First-principles data

Compound & Space group & expt. & Theory & Heat of formation [eV/atom] \\
\hline
zinc-blende aluminum phosphide & F-43m, cubic & formation enthalpy -160 kJ/mol, or -0.85 eV/atom (298 K, thermochemical tables) & HSE06 & -0.74 \\
scandium arsenide (ScAs) & P6_3/mmc, hexagonal & ScAs (NaCl structure, Fm-3m): formation enthalpy -65.2 kcal/mol & r²SCAN & -1.57 \\
Ac7BaSb5SeTe2 & R3m, rhombohedral & - & r2SCAN+rVV10 & -1.71 \\
ordered Cs0.25Rb0.75LuO2 & R-3m, rhombohedral & - & r²SCAN & -2.92 \\
Cs2ZrTi3O9 (cesium zirconium titanium oxide) & P6_3/m, hexagonal & - & r2SCANh & -3.19 \\
GaGe2NaSe6 & Cc, monoclinic & - & r2SCAN+rVV10 & -0.60 \\
Pt2Be & P-3m1 & - & r2SCAN+rVV10 & -0.50 \\
As6CaLa4NaPt6 & P-3m1, trigonal & - & r²SCAN & -1.25 \\
Al5Ga2N6O2Rb & Cmc2_1, orthorhombic & - & r2SCAN+rVV10 & -1.66 \\
Cs2HfI4Br2 & Imm2 & - & r2SCAN+rVV10 & -1.60 \\
NiO6Rb2Te & P-3m1, trigonal & - & r2SCAN+U & -1.33 \\
tetragonal lanthanum vanadate & I4_1/amd, tetragonal & - & r2SCAN+U & -3.21 \\
ordered Cs0.5Li0.5Zn6Al & Amm2, orthorhombic & - & r2SCAN+rVV10 & -0.03 \\
wurtzite beryllium oxide & P6_3mc, hexagonal & formation enthalpy -609.6 kJ/mol, or -3.159 eV/atom (wurtzite, 298 K) & r2SCAN+rVV10 & -3.02 \\
TlV3O8 & P2/c & - & r2SCAN+rVV10 & -2.30 \\
W2ReAl2 intermetallic & Cmmm, orthorhombic & - & r²SCAN & -0.15 \\